rutile-type O$_2$Zr (0 0 1) (6.5 Å thick layer) was studied in rigid-ion Morse (force field), where its surface formation energy equals 2.89 J m⁻². Measurements on O2Zr (amorphous) find a mean surface energy of 0.5 J/m² (surface in air, drop solution calorimetry). Within PBEsol, a neutral W-on-Si antisite defect ($\mathrm{W_{Si}}$) in C$_2$SiW (P6$_3$mc, hexagonal) (32-atom cell, μ$_i$ = μ$_i$(pure element)) is found to have a ΔE$_f$ of 1.42 eV. HgMgTe$_3$Zn (11$\bar{2}$0) (P3m1, trigonal) (9.0 Å thick layer) was studied in PBE+D3(BJ), where its conduction band minimum below the vacuum level equals 3.79 eV. A Zr dopant on a Hf site ($\mathrm{Zr_{Hf}}$) in 1T-HfSe$_2$ (P$\bar{3}$m1, trigonal) (1 in every 9 substituted) was studied in PBE+D3(BJ), where its computed max. energy gap near E$_F$ equals 0.234 eV and its computed E$_{LUMO}$ − E$_{HOMO}$ equals 0.234 eV. Experimentally, undoped HfSe2 (P-3m1) has a band gap of 1.1 eV. CaMgO$_8$Rh$_4$ (F$\bar{4}$3m, cubic) was studied in PBE, where its bulk modulus B equals 161 GPa. Al$_3$Ni (0 1 0) (C2/m, monoclinic) (8.3 Å thick layer) was studied in r2SCAN, where its electron work function equals 4.37 eV. Within HSE06@PBE, α-Ga$_2$O$_3$ (0001) (R$\bar{3}$c, rhombohedral) (9.0 Å thick layer) is found to have an ionisation energy of 8.24 eV. MoNTa (1 0 0) (P4/nmm, tetragonal) (6.1 Å thick layer) was studied in PBEsol, where its near-Fermi-level density of states (DOS, window half-width ≈ 0.2 eV) equals 0.684 states/eV per atom. W3GeSi5 (Cm) was studied in PBE, where its near-Fermi-level density of states (DOS, window half-width ≈ 0.4 eV) equals 0.160 states/eV per atom. tetragonal O$_3$PbTi (P4mm, tetragonal) was studied in PBE0, where its computed max. energy gap near E$_F$ equals 3.676 eV and its computed E$_{LUMO}$ − E$_{HOMO}$ equals 3.676 eV. AsGePZn (11$\bar{2}$0) (R3m, rhombohedral) (7.8 Å thick layer) was studied in LDA, where its conduction band minimum below the vacuum level equals 4.92 eV. AlCo$_3$Fe$_2$ (1 1 0) (P4/mmm, tetragonal) (8.1 Å thick layer) was studied in PBE, where its largest single-site spin moment (m$_{max}$) equals 2.862 μB. Within PBE, PW (I4$_1$md, tetragonal) is found to have a volume per atom of 14.8 A^3/atom. Measurements on PW (Pnma) find a volume of 14.39 Å³/atom (diffraction). Within PBEsol, C$_5$Ti$_4$W (R$\bar{3}$m, rhombohedral) is found to have a near-Fermi-level density of states (DOS, window half-width ≈ 0.4 eV) of 0.259 states/eV per atom. As$_2$CdHfO$_8$ (I$\bar{4}$m2, tetragonal) was studied in MACE-MPA-0 (machine-learned potential), where its formation energy from the elements equals -1.93 eV atom⁻¹. Within PBEsol, a neutral Ge vacancy defect ($\mathrm{v_{Ge}}$) (site 2 of 2) in Ge$_2$N$_4$Si (Cc, monoclinic) (28-atom cell, μ$_i$ = μ$_i$(pure element)) (remark: doubtful: it includes the strain energy of another functional's geometry) is found to have a ΔE$_f$ of 8.28 eV. Within PBE+D3(BJ), a two-dimensional structure of HfSe$_8$SnZr$_2$ (C2/m, monoclinic) (1-layer slab) is found to have a formation energy from the elements of -0.97 eV atom⁻¹. HILi$_2$O (0 0 1) (Pnma, orthorhombic) (13.0 Å thick layer) was studied in PBE+D4, where its computed smallest direct gap equals 3.905 eV. Within PBE, ordered PbS$_{0.5}$Se$_{0.5}$ (1 1 0) (P4mm, tetragonal) (9.2 Å thick layer) is found to have a mean nearest-neighbour distance of 2.843 Å, an extent of the slab's atomic coordinates along the surface normal of 6.070 Å and a shortest interatomic contact of 2.713 Å. A film, in (100) orientation, of ordered PtGe$_{0.5}$Si$_{0.5}$ (film thickness ca. 10 Å, Miller indices {110} referred to the underlying tetragonal lattice) was studied in PBEsol, where its lattice constant a equals 4.905 Å, its lattice parameter b equals 5.003 Å, its mean nearest-neighbour distance equals 2.448 Å and its thickness d from the bottommost to the topmost atom equals 7.656 Å. The (11-20) surface of Zn2SeTe (P3m1) (4.1 Å film) was studied in RPBE, where its conduction band minimum below the vacuum level equals 2.74 eV. Within RPBE, O3-NaO$_2$Sc (11$\bar{2}$0) (7.9 Å thick layer) (remark: doubtful: it includes the strain energy of another functional's geometry) is found to have a surface formation energy of 1.40 J m⁻². Within optB88-vdW, a neutral O vacancy defect ($\mathrm{v_{O}}$) (next to 3 W) in NbO$_4$W (P$\bar{6}$m2, hexagonal) (24-atom supercell) (remark: doubtful) is found to have a near-Fermi-level density of states (DOS, window half-width ≈ 0.4 eV) of 0.339 states/eV per atom. Within PBEsol, PdPtSi$_2$ (1 0 0) (Pmn2$_1$, orthorhombic) (7.1 Å thick layer) is found to have a surface formation energy of 1.68 J m⁻². Within PBEsol, Ga3Sc2AlP5N (P31m) is found to have a formation energy from the elements of -0.49 eV atom⁻¹. Within LDA, a neutral In-on-Ni antisite defect ($\mathrm{In_{Ni}}$) in In$_3$Ni$_2$ (P$\bar{3}$m1, trigonal) (30-atom supercell) is found to have a near-Fermi-level density of states (DOS, window half-width ≈ 0.4 eV) of 0.272 states/eV per atom. Within PET-OMAD-S (machine-learned potential), a two-dimensional structure of ordered Sb$_2$Se$_{1.5}$S$_{1.5}$ is found to have a formation energy from the elements of -0.22 eV atom⁻¹. Within HSE06@PBE, 2H-SSeW is found to have a computed band gap of 1.23 eV. In experiments on SSeW (P3m1), the optical gap is 1.89 eV (film, 1 layer, 4 K, reflectance contrast and photoluminescence). Within r²SCAN+rVV10, a Zn dopant on a Mn site ($\mathrm{Zn_{Mn}}$) in MnOsTi$_2$ (Fm$\bar{3}$m, cubic) (1 in every 8 substituted) (remark: doubtful: it includes the strain energy of another functional's geometry) is found to have a substitution energy of 0.16 eV. MgO$_3$Si (0 0 1) (C2/m, monoclinic) (11.0 Å thick layer) was studied in PBEsol, where its surface formation energy equals 1.58 J m⁻². Within PBE+D3(BJ), AgAu$_2$Sn (11$\bar{2}$0) (P$\bar{6}$m2, hexagonal) (8.3 Å thick layer) is found to have an electron work function of 4.34 eV. Within r²SCAN+D3(BJ), GeSSe (P$\bar{3}$m1, trigonal) is found to have a near-Fermi-level density of states (DOS, window half-width ≈ 0.4 eV) of 0.145 states/eV per atom.